Calculations on rutile germanium dioxide (biaxial ε∥ = +0.75%, (110) plane) with rigid-ion Morse (force field) yield a volume of 9.5 Å³/atom. Experiment gives unstrained GeO2 (P42/mnm) a volume of 9.26 Å³/atom (diffraction).
With PET-OMat-S (machine-learned potential), we obtain for Pt2GeNi (Pmn21) a shear modulus (Hill average) of 32.61 GPa and a Young's modulus (Hill average) of 92.03 GPa.
Calculations on Ba₂PbHfO₆ (P4/mmm) with r2SCAN meta-GGA (remark: doubtful) yield a mean electron effective mass of 0.33 m_e.
Calculations on SnWO5 (I4mm) (at 3 GPa) with PET-OMAD-S (machine-learned potential) yield a volume of 18.1 Å³/atom.
With DFT (PBE), we obtain for Cu₃Bi₂PS₆ (P-3m1) a formation energy of -0.07 eV/atom.
With DFT (PBE), we obtain for a sheet of SnZnPCl a mean distance to the nearest neighbour of 2.593 Å, a height between the outermost atoms of 4.082 Å, a lattice constant a of 4.246 Å and a mean distance from the Sn site to its 4 nearest neighbours of 2.765 Å.
Calculations on Ti₃HfCN₃ (R3m) (biaxial ε∥ = +2%, (0001) plane) with DFT (PBE) yield a density of states within about 0.2 eV of the Fermi level of 0.367 states/eV per atom, an energy relative to the unstrained cell of 13.15 meV/atom and a mean in-plane stress, positive in tension of 10.17 GPa.
With DFT (PBE), we obtain for C15 ZrMo₂ a density of states within about 0.2 eV of the Fermi level of 0.566 states/eV per atom.
With DFT (PBE), we obtain for Ba₂TiSnO₆ (P4/mmm) ((110) in-plane biaxial strain of -3%, no out-of-plane cell relaxation) a mean in-plane stress, positive in tension of -12.82 GPa.
Calculations on CaLu₂ZrCu₄ (R-3m) with MACE-MPA-0 (machine-learned potential) (remark: without LO-TO splitting) yield a highest zone-center phonon frequency of 183 cm-1.
With WC, we obtain for SnSiO₄ (C222₁) a computed band gap of 2.93 eV.
With rev-vdW-DF2, we obtain for WReS₂Te₂ (P-6m2) a density of states within about 0.2 eV of the Fermi level of 0.326 states/eV per atom.